Task: estimate the PBE result for a sheet of SnPbF8.
Answer: ionization energy 10.34 eV

Task: estimate the PBE result for W2C (ditungsten carbide) (Pbcn) ([001] axis strained uniaxially by +0.8%).
Answer: density of states within about 0.4 eV of the Fermi level 0.475 states/eV per atom

Q: What does WC give for rock salt indium nitride?
A: The shear modulus (Hill average) is 104.4 GPa, the Young's modulus (Hill average) is 259.9 GPa, the elastic constant C11 is 273.4 GPa, the elastic constant C12 is 117.8 GPa and the elastic constant C44 is 127.2 GPa.

Q: What does LDA give for CsCl-type FeCo?
A: The density of states within about 0.2 eV of the Fermi level is 0.850 states/eV per atom, the mean Fermi velocity is 3.379 10⁵ m/s, the spin polarisation near the Fermi level is -61.01 %, the shear modulus (Hill average) is 98.94 GPa, the Young's modulus (Hill average) is 260.2 GPa and the elastic constant C11 is 305.0 GPa.

Q: What does PBE+D2 give for hexagonal FeSe (P63/mmc)?
A: The net magnetic moment is 1.10 μB/atom.

Q: What does PBEsol give for SnGeS4 (I-4)?
A: The mean electron effective mass is 0.33 m_e.

Q: What does HSE06 give for CeOTe (P3m1)?
A: The net magnetic moment is 0.05 μB/atom.

Q: What does r2SCAN give for Ti3IrSi4 (Pm)?
A: The density of states within about 0.2 eV of the Fermi level is 0.489 states/eV per atom.

Task: estimate the CHGNet 0.3.0 (machine-learned potential) result for copper aluminate spinel.
Answer: shear modulus (Hill average) 53.07 GPa, Young's modulus (Hill average) 145.4 GPa, elastic constant C11 228.9 GPa, elastic constant C12 165.3 GPa, elastic constant C44 74.79 GPa and Poisson's ratio (Hill average) 0.370

Task: estimate the SevenNet-l3i5 (machine-learned potential) result for NiPdPtCo (Cmmm) ([001] axis strained uniaxially by +1%).
Answer: volume 13.5 Å³/atom

Task: estimate the PBEsol result for Sn3Eu (Pm-3m) (remark: not the ground state).
Answer: lowest optical phonon at the zone centre (negative if imaginary) 53.53 cm⁻¹

Experimentally, unstrained SrTe (Fm-3m) has a smallest direct gap of 3.6 eV (optical spectroscopy).
Q: What does PBE0 give for rock-salt SrTe (Fm-3m) (-1.2% biaxial strain in the (111) plane)?
A: The computed band gap is 2.97 eV.

Q: What does rev-vdW-DF2 give for Ni3IrSi8 (R-3m)?
A: The density of states within about 0.4 eV of the Fermi level is 0.265 states/eV per atom.

Q: What does LDA (VWN) give for GaInTe2 (P-6m2) (remark: doubtful: the gap is so narrow that the bands may be crossed or inverted)?
A: The computed band gap is 0.02 eV.

Task: estimate the PBEsol result for In2GaN3 (P3m1) (remark: doubtful: the gap is so narrow that the bands may be crossed or inverted).
Answer: computed smallest direct gap 0.022 eV

Task: estimate the PBE+U result for a two-dimensional crystal of CoCl2 (cobalt(II) chloride) (in-plane uniaxial ε = +2%, ⊥ shortest lattice translation, other dimensions kept constant).
Answer: computed band gap 2.62 eV